formula & symmetry & system & functional & remark & result & experimental value \\
\hline
orthorhombic Hf2 N3 Ti1 & Immm & - & HISS & - & calculated band gap 0.00 eV & - \\
trigonal O6 Pb1 Sr1 Te1 & P312 & - & PET-OMAD-S (machine-learned potential) & - & bulk modulus 81 GPa & - \\
NbRuGe & P-6m2 & - & WC & - & volume 15.2 Å³/atom & - \\
Ti2AlN & P63/mmc & +2% uniaxial strain along [1-100], other dimensions held & DFT (LDA) & - & calculated band gap 0.00 eV & unstrained Ti2AlN (MAX phase, P63/mmc): band gap 0 eV (a metal, no gap) \\
CdPdAu6 & I4/mmm & - & HSEsol & - & volume 16.8 Å³/atom & - \\
orthorhombic Al2 N3 Y1 & Cmc2_1 & - & DFT-PBEsol & - & volume 12.4 Å³/atom & - \\
SiO2 & C2 & -2.4% biaxial strain in the (010) plane & HISS & without LO-TO splitting & highest zone-center phonon 1273 cm-1 & unstrained SiO2 (P42/mnm): highest zone-centre phonon 966.2 cm⁻¹ (Raman) \\
Zn5Se2Te3 & R3m & - & DFT-PBEsol & without LO-TO splitting & highest zone-center phonon 224 cm-1 & - \\
CoIr3Pt8 & C2/m & - & MACE-MPA-0 (machine-learned potential) & - & formation energy 0.04 eV/atom & - \\
tetragonal Hf1 In1 Ir1 Rh1 & I-4m2 & - & rSCAN & - & volume 16.8 Å³/atom & - \\
Pb2SSe & I-42d & - & DFT-r2SCAN & - & formation energy -0.44 eV/atom & - \\
Sc2ZrCo3 & P4/mmm & - & r2SCAN+rVV10 & - & calculated band gap 0.00 eV & - \\
monoclinic Cl1 F1 & P2_1/c & under an applied pressure of 6 GPa & DFT (LDA) & without LO-TO splitting & highest zone-center phonon 654 cm-1 & - \\
3R-TaSe2 & - & under an applied pressure of 6 GPa & HSE06+D3(BJ) & without LO-TO splitting & highest zone-center phonon 282 cm-1 & - \\
MgZn4Se5 & R-3m & - & DFT-PBEsol & - & density of states within about 0.2 eV of the Fermi level 0.275 states/eV per atom & - \\
ZnY3C & Pm-3m & - & MACE-MPA-0 (machine-learned potential) & - & bulk modulus 68 GPa & - \\